Calculated properties

crystal	space group	case	functional	remark	result	experiment
rhombohedral Fe6InSi	R-3m	no spin	PBEsol	-	density of states within about 0.2 eV of the Fermi energy 2.022 states/eV per atom; energy relative to the ferromagnetically initialized state 255.1 meV per Fe atom	-
trigonal Cr4Se8Ti	P-3m1	-	PBEsol	-	formation energy -0.62 eV atom⁻¹	-
orthorhombic GeHfO8Zr2	Cmmm	-	PBEsol	-	formation energy -3.04 eV atom⁻¹	-
rhombohedral Bi2Se6Sr3	R-3m	-2.4% uniaxial strain along [1-100]	rev-vdW-DF2	-	theoretical direct band gap 0.656 eV	-
monoclinic AlPt6Y2	C2/m	-	PBEsol	-	formation energy -1.05 eV atom⁻¹	-
orthorhombic CaO3Zr	Pnma	-	PBEsol	-	median optical transition energy 7.917 eV	-
monoclinic C5H4N2O2	P21/m	-	r²SCAN+D3(BJ)	doubtful: two programs disagree under rVV10	b lattice parameter 6.028 angstrom	a = 6.008, b = 6.352, c = 7.483 Å (single crystal, 293 K, single-crystal X-ray diffraction, on the paper's own axes)
trigonal Ga2Mg2S5	P-3m1	-2% biaxial strain in the (0001) plane	HSE06+D3	-	theoretical band gap 2.67 eV	-
orthorhombic Ga2InN6Sc3	Amm2	+2% biaxial strain in the (001) plane	r²SCAN	-	me* 0.12 mₑ	-
TaRhCo2	P4/mmm	-3% biaxial strain in the (100) plane	r²SCAN	-	length of lattice vector c 3.561 angstrom; crystal density 13.57 g/cm^3; mean distance to the closest neighbouring atom 2.534 angstrom; distance from cobalt to the closest atom in its first coordination shell 2.534 angstrom; longest Co bond length in the first coordination shell 2.629 angstrom; lattice strain perpendicular to the (100) planes 2.908 %	-
FrCrTe2	R-3m	-	HSE06	-	incompressibility 33 GPa	-
monoclinic Mo2Se4SnTe2	Cm	-	BEEF-vdW	-	density of states within about 0.2 eV of the Fermi energy 0.329 states/eV per atom	-